Computed values

Task: estimate the PBEsol result for the (110) surface of CdSn4Te5 (space group I4) (13.9 Å film).
Answer: electron affinity 4.17 eV

Task: estimate the PBEsol result for an Al-on-Co substitution (Al_Co) (site 2 of 3) in La2Co3RuGe4 (space group #21) (1 in 9).
Answer: substitution energy 0.28 eV

Task: estimate the HSE06+D3 result for LiH3O2 (space group #12).
Answer: volume 7.3 Å³ per atom
Measurements on it find a volume of 7.59 Å³/atom (diffraction).

Task: estimate the r2SCAN+rVV10+SOC result for BaRh2Sb (11-20) (space group #166) (6.7 Å film).
Answer: surface energy 1.19 J/m²

Q: What does HSE06 give for Hf2GeSb (space group #160)?
A: The density of states within about 0.4 eV of the Fermi level is 0.406 states/eV per atom.

Q: What does MS-B86bl give for Ba2MgAs2 (space group #72)?
A: The calculated widest gap near the Fermi level is 0.934 eV and the calculated gap between filled and empty levels is 0.934 eV.

Task: estimate the PBEsol result for a Fe-on-Ti substitution (Fe_Ti) (15-fold site) in Ti5Si3 (pentatitanium trisilicide) (space group #193) (1 in 20).
Answer: density of states within about 0.4 eV of the Fermi level 0.745 states/eV per atom, spin polarisation near the Fermi level -0.88 %, net spin moment of the cell 2.192 μB and largest spin moment on one atom 1.724 μB

Q: What does PBEsol give for a thin (110)-oriented layer of NiFe (about 10 Å thick ({110} on the underlying cubic axes), with Co for the outermost Fe)?
A: The density of states within about 0.2 eV of the Fermi level is 1.123 states/eV per atom, the spin polarisation near the Fermi level is -69.09 % and the largest spin moment on one atom is 2.614 μB.

Q: What does PBEsol give for BeCd2SeTe2 (space group #119)?
A: The elastic constant C13 is 42.23 GPa, the elastic constant C33 is 73.90 GPa, the elastic constant C44 is 26.16 GPa, the Poisson's ratio (Hill average) is 0.325, the longitudinal speed of sound in a polycrystal is 3.688 km/s and the transverse speed of sound in a polycrystal is 1.877 km/s.

Q: What does HSE06 give for Pt2Au (0001) (space group #164) (7.0 Å film)?
A: The calculated band gap is 0.00 eV.

Task: estimate the PBEsol+D3(BJ) result for NaAgIn2Te4 (100) (space group #121) (16.0 Å film) (remark: doubtful: it includes the strain energy of another functional's geometry).
Answer: surface energy 0.78 J/m²

Task: estimate the LDA result for a (110) film of Cu8Sb (about 11 Å thick, with Mn for the outermost Cu).
Answer: net magnetic moment 1.18 μB per atom